## Pb2TiSiO6 in P4/mmm, at 7.5 GPa
PBE results
cell parameter a: 5.335 Å
cell length c: 3.886 Å
mass density: 8.803 g/cm^3
mean distance to the closest neighbouring atom: 2.013 Å
minimum first-shell coordination distance d_min of Pb: 2.667 Å
distance from Pb to its farthest first-shell neighbor: 2.710 Å

## TiSiO₄ (titanium orthosilicate) in #65
PBE results
incompressibility: 234 GPa

## CuSbF₄ in #65, pressurized to 12 GPa
revTPSS results
computed band gap: 0.00 eV

## ZrPtS₄, 2D sheet
SCAN results
computed band gap: 1.14 eV

## In₃GaAs₃Sb in #6
HSE06 results
remark: doubtful: the step to a band edge, which was taken from another method's bands, may not hold here
computed band gap: 0.00 eV

## NiCuAl in #107
PET-OMat-S (machine-learned potential) results
frequency of the lowest Γ-point optical mode (negative values denote imaginary frequencies): 194.4 cm-1

## Mg₂Sn₃O₈ in #12
MACE-MPA-0 (machine-learned potential) results
cell volume per atom: 12.9 A^3/atom

## TiWO₄ in #65
PBEsol results
density of states within about 0.2 eV of the Fermi energy: 0.609 states/eV per atom

## fluorite-type strontium difluoride
PBE results
frequency of the lowest Γ-point optical mode (negative values denote imaginary frequencies): 195.3 cm-1
average electronic part of the relative permittivity: 2.215
polarization-averaged long-wavelength refractive index: 1.488
n_e − n_o: 0.000
experimental value: electronic permittivity = 2.08 (square of refractive index, labelled sodium D line), refractive index = 1.442 (C1, at 589 nm)

## ordered Cd₀.₅Zn₀.₅Se in #156
SevenNet-l3i5+D3(BJ) (machine-learned potential) results
cell volume per atom: 25.7 A^3/atom

## rutile NiF2 in P42/mnm, +0.8% biaxial strain in the (001) plane
MACE-MPA-0 (machine-learned potential) results
elastic strain energy: 0.655 meV atom⁻¹
average in-plane stress (tensile positive): 1.206 GPa

## Cu₂MnSn in #63, under biaxial strain of -1.5% in the (100) plane
PET-OMat-S (machine-learned potential) results
elastic strain energy: 3.120 meV atom⁻¹
average in-plane stress (tensile positive): -2.258 GPa

## BaCu₂S₂ in #139, uniaxial strain ∥ [100]: -2%
RPBE results
cell volume per atom: 20.1 A^3/atom
experimental value: unstrained BaCu2S2 (Pnma): volume = 19.51 Å³/atom (diffraction)

## Al4Se3S in P3m1, -1.5% biaxial strain in the (0001) plane
LDA results
cell volume per atom: 22.7 A^3/atom

## orthorhombic platinum monosilicide in #62, under biaxial strain of +1% in the (001) plane
SevenNet-0 (machine-learned potential) results
cell volume per atom: 15.6 A^3/atom
experimental value: unstrained PtSi (Pnma): volume = 14.95 Å³/atom (diffraction)

## In₂Ga₂P₂SbAs in #6, Pm atomic arrangement with 46% mixed pairs
rev-vdW-DF2 results
computed band gap: 0.00 eV

## Zn7S4Se3 in R3m, -0.75% biaxial strain in the (0001) plane
Stillinger-Weber (force field) results
cell volume per atom: 21.0 A^3/atom

## VO (vanadium(II) oxide) in #166, uniaxial strain ∥ [0001]: +1%
PBEsol+U results
net spin moment: 0.00 μ_B/atom

## Ge4P2BrI in Cm
PBEsol results
mass density: 5.153 g/cm^3
mean distance to the closest neighbouring atom: 2.631 Å
cell parameter a: 13.15 Å
lattice parameter b: 3.883 Å
cell length c: 7.251 Å
β (conventional cell): 103.1 degrees

## TaNbN2 in P3m1
r²SCAN results
density of states within about 0.4 eV of the Fermi energy: 0.166 states/eV per atom

## HgZnO2 in P3m1
SevenNet-l3i5 (machine-learned potential) results
elastic stiffness constant C44: 17.39 GPa
Poisson's ratio (Voigt–Reuss–Hill average): 0.393
polycrystalline longitudinal elastic wave velocity v_l: 3.937 km s⁻¹
transverse elastic wave velocity in the polycrystal: 1.655 km s⁻¹
Debye characteristic temperature from elastic data: 224.9 K

## ordered Ge₀.₅Si₀.₅O₂ in #65
r²SCAN results
distance from Si to its farthest first-shell neighbor: 1.795 Å

## FeTi2S2Se2 in C2/m
PBEsol results
E_f: -1.12 eV per atom

## La₂O₂Se (lanthanum oxyselenide) in #164, under biaxial strain of +1% in the (101̄0) plane
PBEsol results
remark: doubtful
electron effective mass: 0.84 m_e

## CdH₂O₂ in #164, uniaxial strain ∥ [112̄0]: +1.5%
r2SCAN+rVV10 results
cell parameter a: 3.507 Å
cell length c: 4.534 Å
mass density: 4.982 g/cm^3
mean distance to the closest neighbouring atom: 1.236 Å
minimum first-shell coordination distance d_min of O: 0.969 Å
distance from O to its farthest first-shell neighbor: 0.969 Å
experimental value: unstrained CdH2O2 (CdI2 type, P-3m1): a = 3.48, c = 4.67 Å; unstrained CdH2O2 (hexagonal, P-3m1): density = 4.79 g/cm³

## CoGe in Pm-3m
r²SCAN results
net spin moment: 0.44 μ_B/atom

## MgCrO₄ (magnesium chromate(VI)) in #141
PBEsol results
electron effective mass: 1.45 m_e

## Ba2TiSnO6 in Pmm2, -1.5% biaxial strain in the (001) plane
MACE-MPA-0 (machine-learned potential) results
elastic strain energy: 5.805 meV atom⁻¹
average in-plane stress (tensile positive): -4.565 GPa

## AgBiS₂ (silver bismuth sulphide) in #166, uniaxial strain ∥ [112̄0]: +3.6%
CHGNet 0.3.0+D3(BJ) (machine-learned potential) results
remark: without LO-TO splitting
maximum zone-center phonon frequency (no LO-TO splitting): 190 cm-1

## GaAlAs2 in P3m1, +2% biaxial strain in the (0001) plane
AM05 results
remark: without LO-TO splitting
maximum zone-center phonon frequency (no LO-TO splitting): 345 cm-1

## Mo2NbN3 in P-6
SevenNet-0 (machine-learned potential) results
frequency of the lowest Γ-point optical mode (negative values denote imaginary frequencies): -85.19 cm-1

## willemite-II trisilicon tetranitride, (001) in-plane biaxial strain of +3%, no out-of-plane cell relaxation
PET-OMat-S+D3(BJ) (machine-learned potential) results
elastic strain energy: 29.94 meV atom⁻¹
average in-plane stress (tensile positive): 15.62 GPa